Calculated properties

## NaCu3Se2 (No. 12)
r²SCAN+rVV10 results
ECS flatness: 1.41
proportion of the equilibrium particle surface occupied by the dominant facet type: 30 %
weighted surface energy of the Wulff shape: 0.51 J/m²
nanoparticle formation energy (size 5 nm): -0.358 eV atom⁻¹
degree of sphericity of the equilibrium crystal habit: 0.91

## YCu2ScTe4 (No. 10)
HSE06 hybrid DFT results
magnetization M: 0.00 Bohr magnetons per atom

## orthorhombic MgGeN2 (Pna21), (010) surface, against: GaN
band alignment in G0W0 (on r²SCAN's bands) results
electron injection barrier from GaN (G0W0): 1.05 eV
E_v(GaN) − E_v at the G0W0 level: 0.09 eV
limiting energy barrier from GaN calculated with one-shot GW: 0.09 eV

## BeGeAsP (No. 9)
r2SCAN meta-GGA results
lowest energy change on exchanging the positions of two dissimilar atoms: 0.90 eV

## NaCl (No. 216)
r2SCAN meta-GGA results
V/N: 29.4 Å^3/atom
lab value: NaCl (Fm-3m): volume 22.19 Å³/atom (diffraction)

## LaNi2PtB(010) slab (No. 74), spin polarization neglected
r2SCAN meta-GGA results
work function φ: 4.12 eV

## Be35PdSe36 (No. 8)
r2SCAN meta-GGA results
largest atomic magnetic moment: 0.79 μB
μ_0M_s: 0.00 T
ferromagnetic stabilization energy relative to the lowest competing magnetic order: -22 meV per magnetic atom

## Sr9Sn3O2 (No. 164), Cu at an interstitial site (Cu_{i})
a hydrogen-like model (on r²SCAN's band mass) results
remark: a hydrogen-like estimate
donor CTL below the CB minimum: 0.00 eV
distance of the deepest charge transition level from the closer band edge: 0.00 eV

## Sr7NiRu8F48 (No. 1)
r2SCAN meta-GGA results
modulus of elasticity in shear: 12 GPa
E-modulus: 32 GPa

## CuGaGeTe4 (I-4)
r2SCAN meta-GGA results
V/N: 29.6 Å^3/atom

## Cd2SeS (No. 115)
DFT (PBEsol) results
weighted surface energy of the Wulff shape: 0.378 J/m²
proportion of the equilibrium particle surface occupied by the dominant facet type: 67 %
ECS flatness: 1.01
elongation of the Wulff shape: 1
degree of sphericity of the equilibrium crystal habit: 0.91
nanoparticle formation energy (size 5 nm): -0.516 eV atom⁻¹

## WFe2B4 (No. 71)
r2SCAN meta-GGA results
largest atomic magnetic moment: 1.84 μB
μ_0M_s: 0.00 T
Fermi-level spin polarization magnitude: 0.00 %
ferromagnetic stabilization energy relative to the lowest competing magnetic order: -89 meV per magnetic atom

## Hf4AlP(111) slab (No. 97)
r²SCAN+rVV10 results
surface formation energy: 2.45 J/m²

## HgIn2Se4 (I-4)
r²SCAN+rVV10 results
density ρ: 6.20 g cm⁻³
energy relative to competing phases: -22 meV/atom
energy of cohesion: 2.98 eV atom⁻¹
lab value: density 6.3 g/cm³ (defect chalcopyrite)

## AgHg2InS4 (No. 8), Ag-on-In antisite defect (Ag_{In})
the study of a defect (r²SCAN+rVV10, against HSE06's band edges) results
defect formation energy at mid-gap under the most favorable growth conditions: 0.96 eV

## BeAl2SiN4 (I-42m)
the study of doping limits (r²SCAN, against HSE06's band edges) results
n-type doping limit (E_CBM − E_F): 0.21 eV
p-type doping limit above the VBM: 2.48 eV

## Zr2CoNi (No. 38)
r2SCAN meta-GGA results
formation energy: -0.34 eV atom⁻¹

## TcPt8Ga7Sn8 (No. 216), spin polarization neglected
r2SCAN meta-GGA results
formation energy: -0.47 eV atom⁻¹

## BiMg2FeO6 (No. 146)
r²SCAN+rVV10 results
modulus of elasticity in shear: 79 GPa
E-modulus: 202 GPa

## SrGeSe2 (Pmc21), (110) surface
r2SCAN meta-GGA results
surface formation energy: 0.35 J/m²

## Zr2NiCu (No. 11)
r2SCAN meta-GGA results
density ρ: 7.44 g cm⁻³
energy relative to competing phases: 15 meV/atom
energy of cohesion: 5.28 eV atom⁻¹
electronic density of states at the Fermi level N(E_F): 0.60 per eV per atom

## Nb5Se2 (No. 139)
r²SCAN+D4 results
E_exf per unit area: 25.3 meV/Å^2
E_exf (no vdW term): 8.78 meV/Å^2

## La2(SO4)3 (No. 167)
r2SCAN meta-GGA results
V/N: 19.6 Å^3/atom

## Sc3InS (No. 62)
r²SCAN+rVV10 results
modulus of elasticity in shear: 34 GPa
E-modulus: 88 GPa